Computed values

[WC] L12 Fe3Pt (Pm-3m), ε_biax = -1.2% in the (001) plane: net magnetic moment = 2.09 μB/atom; vs observed: unstrained Fe0.75Pt0.25 (Pm-3m): saturation moment per atom = 2.15 μB
[DFT (PBE)] FeAu3 (Pm-3m) (remark: not the ground state): net magnetic moment = 0.78 μB/atom; vs observed: FeAu3 (alloy, Fm-3m): saturation moment per atom = 0.725 μB
[vdW-DF-cx] MnFeCo (P3m1), +2.4% uniaxial strain along [11-20], other dimensions held (remark: doubtful): net magnetic moment = 0.09 μB/atom
[PBE+U] NaLi2VO3 (P42/mnm): net magnetic moment = 0.00 μB/atom